Simulation summary

LaCo₂B₂ (#139), biaxially strained by -3% in the (001) plane | hybrid DFT (HSE06) | computed bandgap energy: 0.00 eV [experiment: unstrained LaCo2B2 (I4/mmm): band gap = 0 eV (metallic, no gap)]